Computed values

Within r²SCAN+rVV10, PuBr<sub>3</sub>Cl (space group Imma) is found to have a hull distance of 46 meV atom⁻¹, a cohesion energy of 3.57 eV atom⁻¹, a theoretical density of 5.21 g/cc and an energy of formation including the spin-orbit interaction of -1.695 eV atom⁻¹. TiVP<sub>2</sub>O<sub>8</sub> (space group P1) was studied in r²SCAN+U shifted to the HSE06 gap, where its RI (long-wavelength limit) equals 1.88, its electronic part of the relative permittivity (ε<sub>el</sub>) equals 3.55, its refractive index at 589 nm equals 1.91, its zero-frequency electronic birefringence Δn(0) equals 0.182, its 589 nm birefringence equals 0.131 and its direct optical absorption onset E<sub>onset</sub> at 1 μm⁻¹ equals 1.67 eV. Pt<sub>2</sub>Rh<sub>2</sub>Ca<sub>3</sub>Ge<sub>4</sub> (space group Immm) was studied in DFT (r2SCAN), where its formation energy from the elements equals -0.9 eV atom⁻¹. Within r²SCAN+rVV10, ordered GeTe<sub>0.8</sub>Se<sub>0.2</sub> (space group I4/mmm) is found to have a bulk modulus B of 54 GPa. As measured, GeTe0.8Se0.2 (alloy, R3m) has a bulk modulus of 45 GPa (synchrotron powder XRD in a diamond anvil cell). Within r²SCAN+rVV10, C<sub>10</sub>H<sub>16</sub>F<sub>6</sub>N<sub>10</sub>O<sub>2</sub>Si (space group P-1) is found to have a V<sub>zz</sub>(Si) of 1.60 ×10²¹ V/m², an asymmetry parameter of the electric field gradient at Si of 0.99, a V<sub>zz</sub>(O) of -13.1 ×10²¹ V/m², an asymmetry parameter of the electric field gradient at O of 0.81, an O quadrupolar coupling constant C<sub>Q</sub> (absolute value) of 8.08 MHz and a highest O NQR frequency of 2.21 MHz. Within DFT (r2SCAN), Ga<sub>5</sub>AuY (space group P4/mmm) is found to have an ω<sub>p</sub> of 5.92 eV, a Fermi-surface rms average of v<sub>F</sub> of 8.92 ×10⁵ m/s, a ρλ of 13.3 ×10⁻¹⁶ Ω m², a plasma frequency along the direction where it is lowest of 4.57 eV, a ħω_p (max) of 6.49 eV and a product of resistivity and electron mean free path along the most favourable axis of 11.3 ×10⁻¹⁶ Ω m². Ag2AlSnTe4 (space group I-4) was studied in r²SCAN+rVV10, where its volume per atom equals 33 Å³/atom. Within DFT (r2SCAN), IrRhSrGe<sub>2</sub> (space group I-4m2) is found to have a volume per atom of 19 Å³/atom. ErCrO4 (space group I41/a) was studied in r²SCAN+U, where its n(Er 5d) per atom summed over filled states equals 1.1, its barycentre of the filled part of the Er 5d band referenced to the valence band edge E<sub>v</sub> equals -4.46 eV, its n(Cr 3d) per atom summed over filled states equals 3.9, its barycentre of the filled part of the Cr 3d band referenced to the valence band edge E<sub>v</sub> equals -4.60 eV, its n(O 2p) per atom summed over filled states equals 4.8 and its barycentre of the filled part of the O 2p band referenced to the valence band edge E<sub>v</sub> equals -3.71 eV. Within r²SCAN+rVV10, PdSBr<sub>3</sub> (space group C2/c) is found to have a formation energy from the elements of -0.2 eV atom⁻¹. ZnNi<sub>6</sub>Cr (space group P4/mmm) was studied in DFT (r2SCAN), where its Cr atomic magnetic moment μ(Cr) equals 2.33 μB. PdMgCuO<sub>4</sub> (space group Imma) was studied in DFT (r2SCAN), where its formation energy from the elements equals -1.3 eV atom⁻¹. NdFe4P12 (space group Im-3) was studied in DFT (r2SCAN), where its unscreened intraband plasma energy equals 1.57 eV, its lowest plasmon frequency equals 20.45 eV, its total solar absorptance of an opaque surface equals 57 %, its T<sub>lum</sub> (film thickness 10 nm) equals 23 % and its mean imaginary part of the interband dielectric function from 800 to 2500 nm equals 4.5. Ag<sub>4</sub>IrY<sub>5</sub> (space group P4/mmm) was studied in DFT (r2SCAN), where its Re(ε) at 633 nm equals -3.7 and its absorptive part ε<sub>2</sub> of the complex permittivity for 633 nm light equals 7.2. CeLaO<sub>2</sub>Te (space group I4mm) was studied in DFT (r2SCAN), where its V<sub>zz</sub>(La) equals 8.58 ×10²¹ V/m², its asymmetry parameter of the electric field gradient at La equals 0.06, its La quadrupolar coupling constant C<sub>Q</sub> (absolute value) equals 42.7 MHz, its highest La NQR frequency equals 9.15 MHz, its V<sub>zz</sub>(O) equals -0.54 ×10²¹ V/m² and its asymmetry parameter of the electric field gradient at O equals 0.86. GaAcBaS<sub>4</sub> (space group P2<sub>1</sub>/m) was studied in r²SCAN+rVV10, where its Ga quadrupolar coupling constant C<sub>Q</sub> (absolute value) equals 6.44 MHz, its highest Ga NQR frequency equals 3.60 MHz, its V<sub>zz</sub>(Ac) equals -21.2 ×10²¹ V/m² and its asymmetry parameter of the electric field gradient at Ac equals 0.75. Within r²SCAN+rVV10 shifted to the HSE06 gap, N<sub>2</sub>H<sub>8</sub>ReF<sub>6</sub> (space group P-3m1) is found to have a refractive index for 589 nm light polarised normal to the c axis of 1.56 and a RI at 589 nm (along c) of 1.55. Within DFT (r2SCAN), AgCu<sub>10</sub>Ca (space group Pmmm) is found to have a CIELAB lightness L* of 84, an a* value of 0.00, a colour coordinate b* of 6 and a CIELAB chroma C* of 6. Within DFT (r2SCAN), the 119Sn Mössbauer spectrum of SnMgBa (space group Pnma) is found to have a Sn IS vs. CaSnO<sub>3</sub> or SnO<sub>2</sub> of 1.83 mm/s, a Mössbauer quadrupole splitting of tin of -0.60 mm/s, a V<sub>zz</sub>(Sn) of 6.41 ×10²¹ V/m² and an asymmetry parameter of the electric field gradient at Sn of 0.90. RhNi<sub>7</sub> (space group Fm-3m) was studied in DFT (r2SCAN), where its modulus of rigidity equals 107 GPa, its elastic modulus equals 275 GPa, its Poisson ratio (ν) equals 0.29, its theoretical density equals 9.64 g/cc, its bulk modulus B equals 220 GPa and its universal anisotropy index A^U equals 0.68. Within r²SCAN+rVV10, InTe<sub>5</sub> (space group Cm) is found to have a partial DOS of In 5s states at E<sub>F</sub> per eV and In atom of 0.051, a partial DOS of In 5p states at E<sub>F</sub> per eV and In atom of 0.11, a partial DOS of Te 5s states at E<sub>F</sub> per eV and Te atom of 0.032 and a partial DOS of Te 5p states at E<sub>F</sub> per eV and Te atom of 0.66. CeLiFr<sub>2</sub>I<sub>6</sub> (space group Fm-3m) was studied in r²SCAN+U, where its formation energy from the elements equals -1.7 eV atom⁻¹. Ti9Ga2Al (space group P4/mmm) was studied in DFT (r2SCAN), where its partial DOS of Ti 3d states at E<sub>F</sub> per eV and Ti atom equals 0.99, its partial DOS of Ga 4s states at E<sub>F</sub> per eV and Ga atom equals 0.013, its partial DOS of Ga 4p states at E<sub>F</sub> per eV and Ga atom equals 0.18 and its partial DOS of Al 3p states at E<sub>F</sub> per eV and Al atom equals 0.16. Within DFT (r2SCAN), Pd<sub>3</sub>YGe<sub>2</sub> (space group P6<sub>3</sub>/mmc) is found to have a Re(ε) at 633 nm of -7.3 and an absorptive part ε<sub>2</sub> of the complex permittivity for 633 nm light of 11. Within DFT (r2SCAN), Cu<sub>3</sub>YCa (space group Cmcm) is found to have a shortest Cu–Cu distance of 2.37 angstrom, a minimum Ca–Cu interatomic distance of 2.92 angstrom and a minimum Y–Cu interatomic distance of 2.99 angstrom. Au<sub>5</sub>Mn (space group Cmmm) was studied in DFT (r2SCAN), where its modulus of rigidity equals 23.6 GPa, its elastic modulus equals 67.1 GPa, its Poisson ratio (ν) equals 0.42, its theoretical density equals 16.7 g/cc, its bulk modulus B equals 143 GPa and its universal anisotropy index A^U equals 0.66. Within DFT (r2SCAN), Ni<sub>5</sub>MnS (space group P4/mmm) is found to have a stiffness matrix element C<sub>11</sub> of 259 GPa, a stiffness matrix element C<sub>12</sub> of 153 GPa, a stiffness matrix element C<sub>13</sub> of 132 GPa, a stiffness matrix element C<sub>33</sub> of 248 GPa, a stiffness matrix element C<sub>44</sub> of 86.7 GPa and a stiffness matrix element C<sub>66</sub> of 121 GPa. Cr<sub>3</sub>SBr<sub>4</sub>Cl<sub>3</sub> (space group P3m1) was studied in r²SCAN+U+rVV10, where its opposite-spin valence band edge below the VBM equals 0.27 eV and its width of the fully spin-polarized energy window above the CBM equals 1.06 eV. Pd<sub>2</sub>CoS<sub>4</sub> (space group Imma) was studied in hybrid DFT (HSE06), where its calculated energy gap equals 0.0 eV. GaPd<sub>2</sub>MgLa (space group I-4m2) was studied in DFT (r2SCAN), where its volume per atom equals 20 Å³/atom. Within r²SCAN+rVV10, C<sub>30</sub>H<sub>28</sub>Cl<sub>2</sub>N<sub>4</sub>O<sub>2</sub>Pt (space group P-1) is found to have a cohesive energy with SOC of 4.98 eV atom⁻¹. Within hybrid DFT (HSE06), Hg<sub>3</sub>TeS<sub>2</sub> (space group Cc) is found to have a calculated energy gap of 0.1 eV.